Calculated properties

HSE06 gives the point defect F_O (2-fold site) in BaO8Cl2 (space group Fddd) (substitution level 1/32) a calculated maximum bandgap in the neighbourhood of the Fermi energy of 4.611 eV, a calculated HOMO-LUMO energy gap ΔEHL of 2.650 eV, a net spin magnetization integrated over the cell of 1 Bohr magnetons and a maximum site-projected spin moment of 0.296 Bohr magnetons. mBJ predicts that the point defect S_F in PbFCl-type BaFI (substitution level 1/8) has a calculated maximum bandgap in the neighbourhood of the Fermi energy of 2.978 eV and a calculated HOMO-LUMO energy gap ΔEHL of 1.464 eV. As measured, undoped SiO2 (phase not stated) has a band gap of 8.6 eV (bulk). r2SCAN gives the point defect Zn_Si (site 2 of 2) in moganite (SiO2) (substitution level 1/18) a calculated maximum bandgap in the neighbourhood of the Fermi energy of 5.599 eV and a calculated HOMO-LUMO energy gap ΔEHL of 0.495 eV. Experiment gives In0.25Ga0.75As (alloy, F-43m) a band gap of 1.18 eV (film, strained on GaAs, optical measurement). r2SCAN0 gives the neutral point defect As_In in ordered In0.25Ga0.75As (space group Pm) (32 atoms per supercell) a calculated maximum bandgap in the neighbourhood of the Fermi energy of 0.979 eV and a calculated HOMO-LUMO energy gap ΔEHL of 0.979 eV. When AgC4NH3I (P-1) is measured, the optical gap is 2.92 eV (powder, diffuse reflectance). DSH gives AgC4NH3I (space group P-1) a calculated maximum bandgap in the neighbourhood of the Fermi energy of 3.896 eV and a calculated HOMO-LUMO energy gap ΔEHL of 3.896 eV. HSE06 gives the neutral point defect V_As (site 3 of 4) in InGa2As3 (space group P1) (36 atoms per supercell) a calculated maximum bandgap in the neighbourhood of the Fermi energy of 0.674 eV and a calculated HOMO-LUMO energy gap ΔEHL of 0.000 eV. HSE06 gives the point defect Zn_Cu in K2CuNbS4 (space group Fddd) (substitution level 1/4) a calculated maximum bandgap in the neighbourhood of the Fermi energy of 2.268 eV, a calculated HOMO-LUMO energy gap ΔEHL of 0.417 eV, a net spin magnetization integrated over the cell of 1 Bohr magnetons and a maximum site-projected spin moment of 0.615 Bohr magnetons. HSE06 predicts that a neutral P vacancy (site 1 of 6) in GaB2P3 (space group Cm) (24-atom cell) (remark: doubtful: the cell, or its vacuum, may be too small for this result) has a calculated maximum bandgap in the neighbourhood of the Fermi energy of 0.632 eV and a calculated HOMO-LUMO energy gap ΔEHL of 0.632 eV. When undoped TaTe4 (P4/mcc) is measured, the band gap is 0 eV (metallic, no gap). HISS+SOC gives the point defect Ag_Ta in TaTe4 (space group C2/c) (substitution level 1/6) a calculated maximum bandgap in the neighbourhood of the Fermi energy of 0.362 eV and a calculated HOMO-LUMO energy gap ΔEHL of 0.362 eV. LDA predicts that a neutral Na vacancy (site 1 of 2) in KNa2ScI6 (space group R3) (30-atom cell) has a calculated maximum bandgap in the neighbourhood of the Fermi energy of 2.207 eV and a calculated HOMO-LUMO energy gap ΔEHL of 0.000 eV. In experiments on undoped CaMoO4 (tetragonal scheelite, I41/a), the band gap is 4.5 eV (single crystal, optical absorption). HSE06 gives the point defect Rh_Ca in scheelite-type CaMoO4 (space group I41/a) (substitution level 1/8) a calculated maximum bandgap in the neighbourhood of the Fermi energy of 3.003 eV, a calculated HOMO-LUMO energy gap ΔEHL of 3.003 eV, a net spin magnetization integrated over the cell of 3 Bohr magnetons and a maximum site-projected spin moment of 2.460 Bohr magnetons. r2SCAN+D3(BJ)-ATM predicts that K substituting for Rb in CsRbBr2F2 (space group I4mm) (1 in 5) has a calculated maximum bandgap in the neighbourhood of the Fermi energy of 2.689 eV and a calculated HOMO-LUMO energy gap ΔEHL of 2.689 eV. HSE06+D3(BJ) predicts that the neutral point defect V_Te (site 5 of 5) in Sb6STe8 (space group Cm) (30 atoms per supercell) has a calculated maximum bandgap in the neighbourhood of the Fermi energy of 0.779 eV and a calculated HOMO-LUMO energy gap ΔEHL of 0.779 eV. r2SCAN gives the point defect Se_Te (8-fold site) in SrTe2 (space group Pnma) (12.5% Se doping) a calculated maximum bandgap in the neighbourhood of the Fermi energy of 0.471 eV and a calculated HOMO-LUMO energy gap ΔEHL of 0.471 eV. HSE06 predicts that In substituting for Zn in SrZnCl4 (space group C2/c) (1 in 4) has a calculated maximum bandgap in the neighbourhood of the Fermi energy of 2.924 eV, a calculated HOMO-LUMO energy gap ΔEHL of 1.176 eV, a net spin magnetization integrated over the cell of 1 Bohr magnetons and a maximum site-projected spin moment of 0.427 Bohr magnetons. HSE06 predicts that substitutional Zn on the B site in magnesium boron nitride (space group P4/mmm, No. 123) (1 in every 8 substituted) (remark: doubtful: a hybrid seldom loses a moment, so this one has probably kept a false state from its start) has a calculated maximum bandgap in the neighbourhood of the Fermi energy of 1.640 eV, a calculated HOMO-LUMO energy gap ΔEHL of 0.000 eV, a net spin magnetization integrated over the cell of 0.000 Bohr magnetons and a maximum site-projected spin moment of 0.000 Bohr magnetons. PBEsol+D3 gives TeAsI (space group C2/m) a calculated maximum bandgap in the neighbourhood of the Fermi energy of 0.473 eV and a calculated HOMO-LUMO energy gap ΔEHL of 0.473 eV. HSE06 predicts that the point defect Rh_Zr in K2NiF4-type Ba2ZrO4 (substitution level 1/5) has a calculated maximum bandgap in the neighbourhood of the Fermi energy of 2.276 eV, a calculated HOMO-LUMO energy gap ΔEHL of 1.789 eV, a net spin magnetization integrated over the cell of 1 Bohr magnetons and a maximum site-projected spin moment of 0.683 Bohr magnetons. Experiment gives undoped ZnTiO3 (R-3) a band gap of 3.1 eV. r2SCAN predicts that Mo substituting for Ti in LiNbO3-type ZnTiO3 (space group R3c) (1 in 8) has a calculated maximum bandgap in the neighbourhood of the Fermi energy of 1.888 eV and a calculated HOMO-LUMO energy gap ΔEHL of 0.324 eV. Measurements on undoped Mg2PN3 (Cmc21) find a band gap of 5.0 eV (powder, diffuse reflectance). HSE06 gives the point defect Sb_Mg in wurtzite-derived Mg2PN3 (12.5% Sb doping) a calculated maximum bandgap in the neighbourhood of the Fermi energy of 1.398 eV, a calculated HOMO-LUMO energy gap ΔEHL of 1.398 eV, a net spin magnetization integrated over the cell of 1 Bohr magnetons and a maximum site-projected spin moment of 0.173 Bohr magnetons. DD-RSH-CAM predicts that a neutral Hg vacancy in Sr2HgO2Br2 (space group C2/m) (28-atom cell) has a calculated maximum bandgap in the neighbourhood of the Fermi energy of 4.854 eV, a calculated HOMO-LUMO energy gap ΔEHL of 4.854 eV, a net spin magnetization integrated over the cell of 2 Bohr magnetons and a maximum site-projected spin moment of 0.933 Bohr magnetons. HSE06+D3(BJ) gives the point defect Al_Sn (site 4 of 4) in Sn4GeS4Se6 (space group P1) (substitution level 1/8) a calculated maximum bandgap in the neighbourhood of the Fermi energy of 0.865 eV and a calculated HOMO-LUMO energy gap ΔEHL of 0.000 eV. In the lab, WSeS (P3m1) shows an optical gap of 1.89 eV (film, 1 layer, 4 K, reflectance contrast and photoluminescence). LDA predicts that P substituting for S in WSeS (space group P-6m2) (1 in 8) has a calculated maximum bandgap in the neighbourhood of the Fermi energy of 0.614 eV and a calculated HOMO-LUMO energy gap ΔEHL of 0.000 eV. AM05 gives the point defect Cu_Zn in a sheet of SnZnS2 (substitution level 1/8) a calculated maximum bandgap in the neighbourhood of the Fermi energy of 1.564 eV and a calculated HOMO-LUMO energy gap ΔEHL of 0.063 eV. LDA gives CaAlAsO (space group P63mc) a calculated maximum bandgap in the neighbourhood of the Fermi energy of 2.096 eV and a calculated HOMO-LUMO energy gap ΔEHL of 2.096 eV. r2SCAN+rVV10 predicts that Hf3Sn2S7Se3 (space group P3m1) has a calculated maximum bandgap in the neighbourhood of the Fermi energy of 0.736 eV and a calculated HOMO-LUMO energy gap ΔEHL of 0.736 eV. Experimentally, undoped CuGaTe2 (chalcopyrite, I-42d) has a band gap of 1.24 eV (direct). HSE06 predicts that the point defect Cl_Te in chalcopyrite CuGaTe2 (substitution level 1/16) has a calculated maximum bandgap in the neighbourhood of the Fermi energy of 1.026 eV and a calculated HOMO-LUMO energy gap ΔEHL of 0.000 eV. When undoped Pb0.8Sn0.2S (alloy, Pnma) is measured, the band gap is 1.22 eV (295 K, diffuse reflectance). MS-PBEl gives the point defect As_S (next to 5 Pb and 1 Sn) in Pb4SnS5 (space group C2/m) (substitution level 1/15) a calculated maximum bandgap in the neighbourhood of the Fermi energy of 0.266 eV and a calculated HOMO-LUMO energy gap ΔEHL of 0.000 eV. HISS predicts that the point defect Cd_Zn (site 1 of 2) in ordered Mg0.25Zn0.75Se (space group I-42m) (substitution level 1/12) has a calculated maximum bandgap in the neighbourhood of the Fermi energy of 3.050 eV and a calculated HOMO-LUMO energy gap ΔEHL of 3.050 eV. r2SCAN+D3(BJ) gives Cd5Zn5S8Se2 (space group Cm) a calculated maximum bandgap in the neighbourhood of the Fermi energy of 1.635 eV and a calculated HOMO-LUMO energy gap ΔEHL of 1.635 eV. B3LYP gives a neutral Sc vacancy in Sc6InN7 (space group R-3) (28-atom cell) (remark: doubtful: the moment doesn't fit the electron count, so bands are partly filled on this k-mesh) a calculated maximum bandgap in the neighbourhood of the Fermi energy of 1.444 eV, a calculated HOMO-LUMO energy gap ΔEHL of 0.000 eV, a net spin magnetization integrated over the cell of 2 Bohr magnetons and a maximum site-projected spin moment of 0.419 Bohr magnetons. Measurements on undoped LiTaO3 (R3c) find a band gap of 4.8 eV (powder, UV-vis diffuse reflectance). r2SCAN gives B substituting for Li in ferroelectric LiTaO3 (space group R3c) (1 in 8) a calculated maximum bandgap in the neighbourhood of the Fermi energy of 4.061 eV and a calculated HOMO-LUMO energy gap ΔEHL of 0.000 eV.